First-principles data

CdCu2SSe3Si (Cm, No. 8), +0.8% uniaxial strain along [100] / r2SCAN meta-GGA / volume 21.6 Å³ per atom
TiMoCu (P4/nmm), +1.5% biaxial strain in the (100) plane / r2SCAN meta-GGA / volume 14.7 Å³ per atom
ordered InAs0.25Sb0.75 (R3m, No. 160) / DFT (PBEsol) / volume 33.0 Å³ per atom
ordered Hf0.25Zr0.75Zn (Im-3m, No. 229) / DFT-LDA / volume 17.2 Å³ per atom
lithium niobate-type magnesium titanium trioxide, +1% uniaxial strain along [11-20] / DFT (PBEsol) / volume 10.2 Å³ per atom [experiment: unstrained MgTiO3 (R-3): volume = 10.25 Å³/atom (diffraction)]
Al3Cu2ScZnZr2 (Amm2, No. 38) / DFT (PBEsol) / volume 16.6 Å³ per atom
BTe (Fmm2, No. 42) / PBEsol+D3(BJ) / volume 19.9 Å³ per atom
ordered Mo0.5W0.5O2 (P4/mmm, No. 123) / DFT (PBEsol) / volume 9.8 Å³ per atom
BCaCu (P-6m2, No. 187) / r2SCAN meta-GGA / volume 16.0 Å³ per atom
BaO5SrZn3 (Amm2, No. 38) / DFT (PBEsol) / volume 14.5 Å³ per atom
AgBrCl3Na3 (Pm-3m, No. 221) / SevenNet-0 (machine-learned potential) / volume 23.6 Å³ per atom
ordered Cd0.6Zn0.4Se0.4Te0.6 (R3m, No. 160) / r2SCAN meta-GGA / volume 30.0 Å³ per atom
ordered Mg0.2Cd0.8O (I4/m, No. 87), -2% biaxial strain in the (100) plane / SevenNet-0 (machine-learned potential) / volume 12.7 Å³ per atom
Ta4Ti3 (P6/mmm, No. 191) / DFT-LDA (remark: doubtful: it relaxed to a cell whose proportions differ from the given one's by over 8%) / volume 16.4 Å³ per atom
CuAu-type copper indium disulfide / BEEF-vdW / volume 22.3 Å³ per atom [experiment: CuInS2 (I-42d): volume = 21.22 Å³/atom (diffraction)]
Al2As3Ga (P3m1, No. 156), +0.8% biaxial strain in the (11-20) plane / PBEsol+D3 / volume 23.0 Å³ per atom